DFT results

MoTlOCl$_4$ in C2 ((100) plane strained biaxially by +0.75%) was studied in rVV10 (remark: without LO-TO splitting), where its highest zone-center phonon frequency equals 844 cm-1.
Within PET-MAD-S 1.6 (machine-learned potential), Ra2LaMoO6 in Fm-3m (-1.5% biaxial strain in the (001) plane) (remark: without LO-TO splitting) is found to have a highest zone-center phonon frequency of 713 cm-1.
Within PBEsol, Na$_2$MgZrTe$_4$ in P2/m (remark: without LO-TO splitting) is found to have a highest zone-center phonon frequency of 228 cm-1.
HfO2 in P42/nmc (+1.2% biaxial strain in the (100) plane) was studied in r2SCAN (remark: without LO-TO splitting), where its highest zone-center phonon frequency equals 675 cm-1. Experimentally, unstrained HfO2 (P21/c) has a highest zone-centre phonon of 773 cm⁻¹ (Raman scattering).
NiRhF$_6$ in R$\bar{3}$ ((0001)-plane biaxial strain: +2.4%, cell clamped out of plane) was studied in PBEsol (remark: without LO-TO splitting), where its highest zone-center phonon frequency equals 550 cm-1.
Within PBEsol, Hf$_4$Nb$_4$InGa in Cmmm (remark: without LO-TO splitting) is found to have a highest zone-center phonon frequency of 223 cm-1.
Within r2SCAN, TaRuBi in F$\bar{4}$3m (remark: without LO-TO splitting) is found to have a highest zone-center phonon frequency of 211 cm-1.
Within HSE06, Li2SnSSe2 in Imm2 (remark: without LO-TO splitting) is found to have a highest zone-center phonon frequency of 349 cm-1.